Ba3MgTa2O9 [No. 164] was studied in r2SCAN+rVV10, where its static dielectric constant equals 26. In experiments on it, the static permittivity is 25 (ceramic, at 10.5 GHz).

full-Heusler Ru2TiGe was studied in rev-vdW-DF2, where its lattice constant a equals 6.049 Å. In experiments on it, a = 6.034 Å (polycrystal, 300 K, powder X-ray diffraction).

Within RPBE, C14 ScFe2 [P63/mmc] is found to have a lattice constant a of 4.984 Å and a lattice constant c of 8.159 Å. When ScFe2 (P63/mmc) is measured, a = 4.953, c = 8.093 Å (C14 MgZn2 type, polycrystal, X-ray diffraction).

Within DFT (r2SCAN), gray As [No. 166] (remark: it relaxed far from the starting structure) is found to have a volume of 28 Å³/atom. Experiment gives it a volume of 21.30 Å³/atom (4 K, diffraction).